Computed values

Ga6P3Sb2As (space group Cm, monoclinic) was studied in DFT-r2SCAN, where its E_f equals -0.36 eV per atom.

Mg3SnS2Te2 (space group P3m1, trigonal) (at a pressure of 6 GPa) was studied in DFT-HSE06, where its calculated lowest direct band-gap energy E_dir equals 1.582 eV.

Within TPSS, tetragonal YOF (space group P4/nmm, tetragonal) (remark: doubtful: it includes the strain energy of another functional's geometry) is found to have an E_f of -3.93 eV per atom. When YOF (R-3m) is measured, the formation enthalpy is -1235 kJ/mol (powder, 298 K, oxide melt drop solution calorimetry).

Within rVV10, ordered Zr0.75Ti0.25F2 (space group R3m, rhombohedral) is found to have a volume per atom of 13.5 Å^3/atom.